Calculated properties

r²SCAN+U predicts that NiNb2O6 (space group Pbcn) has a shear modulus G of 76 GPa and a Young's modulus E of 199 GPa.

r²SCAN+U predicts that B1 F5 Ni1 (space group I-4) has a shear modulus G of 18 GPa and a Young's modulus E of 43 GPa.

r2SCAN meta-GGA gives Mo3ReSi8 (space group P4/mmm) a shear modulus G of 180 GPa and a Young's modulus E of 427 GPa.

r²SCAN+rVV10 gives NaY2O2 (space group I4/mmm) a shear modulus G of 20 GPa and a Young's modulus E of 48 GPa.

r²SCAN+rVV10 gives B3 Bi1 O6 (space group C2) a shear modulus G of 38 GPa and a Young's modulus E of 92 GPa.

r2SCAN meta-GGA predicts that Ca3AgO (space group Pm-3m) has a shear modulus G of 28 GPa and a Young's modulus E of 72 GPa.

r2SCAN meta-GGA predicts that Gd1 La1 O6 U1 (space group P21/m) has a shear modulus G of 68 GPa and a Young's modulus E of 180 GPa.

r²SCAN+rVV10 predicts that Al1 Cu1 S2 (space group Pna21) has a shear modulus G of 37 GPa and a Young's modulus E of 98 GPa.

r²SCAN+rVV10 gives BaSr2La2ThTe6 (space group P-4m2) a shear modulus G of 25 GPa and a Young's modulus E of 65 GPa.

r2SCAN meta-GGA gives Co1 Ni1 Te4 (space group P2/m) a shear modulus G of 31 GPa and a Young's modulus E of 79 GPa.

r2SCAN meta-GGA predicts that Cs10AgCu4Nb4SbTe20 (space group C2) has a shear modulus G of 5 GPa and a Young's modulus E of 13 GPa.

DFT (PBEsol) gives Ba5 Ge3 (space group P4/ncc) a shear modulus G of 14 GPa and a Young's modulus E of 37 GPa.

r2SCAN meta-GGA predicts that Hf2 Sb1 Se1 Si2 (space group P4/nmm) has a shear modulus G of 88 GPa and a Young's modulus E of 213 GPa.

r2SCAN meta-GGA predicts that B2 Ru1 (space group R-3m) has a shear modulus G of 198 GPa and a Young's modulus E of 487 GPa. When B2 Ru1 (Pmmn) is measured, the Young's modulus is 366 GPa (polycrystal, nanoindentation).

r2SCAN meta-GGA predicts that Mo3 N1 Pt1 (space group Pm-3m) has a shear modulus G of 159 GPa and a Young's modulus E of 406 GPa.

r²SCAN+U predicts that Ni1 O4 Rh2 (space group Imma) has a shear modulus G of 51 GPa and a Young's modulus E of 142 GPa.

r²SCAN+D4 predicts that H1 N2 O2 P1 Ra2 (space group P212121) has a shear modulus G of 38 GPa and a Young's modulus E of 97 GPa.

r2SCAN meta-GGA gives Ca1 Re8 Ru47 (space group P-6m2) a shear modulus G of 190 GPa and a Young's modulus E of 478 GPa.

r2SCAN meta-GGA gives Hf15 O48 Pb1 Zn16 (space group R3) a shear modulus G of 81 GPa and a Young's modulus E of 212 GPa.

r2SCAN meta-GGA predicts that Si1 Ta3 (space group Pnma) has a shear modulus G of 102 GPa and a Young's modulus E of 263 GPa.

r2SCAN meta-GGA predicts that V4AlC3 MAX phase has a shear modulus G of 178 GPa and a Young's modulus E of 425 GPa.

r²SCAN+U predicts that Cs1 Li1 Ni12 O18 Sb2 (space group P1) has a shear modulus G of 38 GPa and a Young's modulus E of 101 GPa.

r²SCAN+rVV10 gives Br1 Cd6 Cu12 Mo1 Se5 Sn5 Te18 (space group P1) a shear modulus G of 17 GPa and a Young's modulus E of 47 GPa.

r²SCAN+rVV10 gives Cs1 Rb1 Si1 Te3 (space group P-1) a shear modulus G of 5 GPa and a Young's modulus E of 14 GPa.

r2SCAN meta-GGA gives Cu3 Ni1 Te8 (space group R-3) a shear modulus G of 27 GPa and a Young's modulus E of 70 GPa.

r2SCAN meta-GGA gives Ag1 Sn2 Y1 (space group P4/mmm) a shear modulus G of 25 GPa and a Young's modulus E of 68 GPa.

r²SCAN+rVV10 predicts that Ga2 Hf1 Se3 Te1 (space group P3m1) has a shear modulus G of 18 GPa and a Young's modulus E of 45 GPa.

DFT (PBEsol) predicts that Cu3 Fe2 Ta1 (space group P6/mmm) has a shear modulus G of 53 GPa and a Young's modulus E of 145 GPa.

r²SCAN+rVV10 predicts that Cr1 Cu1 O4 (space group Pnma) has a shear modulus G of 37 GPa and a Young's modulus E of 92 GPa.

r2SCAN meta-GGA predicts that Rh2MnSb (space group I4/mmm) has a shear modulus G of 75 GPa and a Young's modulus E of 197 GPa.

DFT (PBEsol) predicts that LaZr4C2N3 (space group R-3m) has a shear modulus G of 156 GPa and a Young's modulus E of 381 GPa.

r2SCAN meta-GGA gives Cu1 In1 S4 Ti1 (space group Imma) a shear modulus G of 36 GPa and a Young's modulus E of 95 GPa.